First-principles data

| formula | space group | case | measured | theory | remark | result |
|---|---|---|---|---|---|---|
| trigonal Cd3SSe2 | P3m1, #156 | Ga dopant on a Cd site (site 3 of 6), 1 in 18 | - | HSE | - | calculated width of the largest electronic gap close to EF 1.097 eV; calculated HOMO-LUMO gap 0.000 eV |
| tetragonal TiBaN2 | P4/nmm, #129 | Al dopant on a Ti site, 1 in 8 | - | GGA-PBEsol | - | calculated width of the largest electronic gap close to EF 0.642 eV; calculated HOMO-LUMO gap 0.000 eV |
| GeSi5C5Sn | P3 | P substituting for Si (site 1 of 3), 1 in 15 | - | GGA-PBEsol | - | calculated width of the largest electronic gap close to EF 1.611 eV; calculated HOMO-LUMO gap 0.000 eV |
| orthorhombic Hg3MgSe2Te2 | Pmm2, #25 | - | - | HISS | - | calculated width of the largest electronic gap close to EF 0.681 eV; calculated HOMO-LUMO gap 0.681 eV |
| Al3P2Sb | P-4m2 | neutral Sb-on-Al antisite (site 4 of 4), 48-atom cell | - | r²SCAN+rVV10 | - | calculated width of the largest electronic gap close to EF 0.346 eV; calculated HOMO-LUMO gap 0.000 eV |
| monoclinic SnLa2SrO6 | P21/c, #14 | - | - | r²SCAN | - | calculated width of the largest electronic gap close to EF 2.442 eV; calculated HOMO-LUMO gap 2.442 eV |
| rhombohedral SnFeLa2O6 | R-3, #148 | Zr dopant on a La site, 1 in 6 | - | HSE12s | not the ground state; doubtful | calculated width of the largest electronic gap close to EF 2.754 eV |
| cubic La2O3 | - | - | La2O3 (C-form, Ia-3): optical gap = 5.6 eV (film, onset of strong absorption, UV absorption edge) | HSE | - | calculated width of the largest electronic gap close to EF 4.925 eV; calculated HOMO-LUMO gap 4.925 eV |
| rhombohedral Zn2Hg2MgS5 | R3m, #160 | neutral Mg-on-Zn antisite (site 2 of 2), 30-atom cell | - | r²SCAN0 | - | calculated width of the largest electronic gap close to EF 2.688 eV; calculated HOMO-LUMO gap 2.688 eV |
| 2H-NiBaO3 | P63/mmc, #194 | Sr dopant on a Ba site, 1 in 6 | - | DD-PBE0 | - | calculated width of the largest electronic gap close to EF 3.207 eV; calculated HOMO-LUMO gap 3.207 eV |
| tetragonal LiO | P42/mnm, #136 | K dopant on a Li site, 1 in 16 | undoped LiO (P63/mmc): optical gap = 3.0 eV (powder, 295 K, UV/Vis diffuse reflectance) | LMBJ | - | calculated width of the largest electronic gap close to EF 6.752 eV; calculated HOMO-LUMO gap 6.752 eV |
| ZnMoO4 | P2/c | Au substituting for Mo, 1 in 4 | ZnMoO4 (P2/c): optical gap = 3.17 eV (at an unstated temperature, by optical absorption, on a powder of microcrystals) | SOGGA11 | - | calculated width of the largest electronic gap close to EF 1.532 eV; calculated HOMO-LUMO gap 0.000 eV |
| orthorhombic Al2In2PAs3 | Pmm2, #25 | Ge dopant on a P site, 1 in 4 | - | HSE | - | calculated width of the largest electronic gap close to EF 1.463 eV; calculated HOMO-LUMO gap 0.000 eV |
| double perovskite La2MgGeO6 | - | Li dopant on a Ge site, 1 in 4 | - | DD-r²SCANH | - | calculated width of the largest electronic gap close to EF 4.423 eV; total spin moment per cell 3 μ_B; highest spin moment of any atom 0.416 μ_B |
| rhombohedral AlCrIn2O6 | R3, #146 | - | - | HSE | - | calculated width of the largest electronic gap close to EF 3.504 eV; calculated HOMO-LUMO gap 3.504 eV; highest spin moment of any atom 2.604 μ_B |
| orthorhombic RhAgGeS4 | Imma, #74 | - | - | DD-r²SCANH | - | calculated width of the largest electronic gap close to EF 1.476 eV; calculated HOMO-LUMO gap 1.476 eV |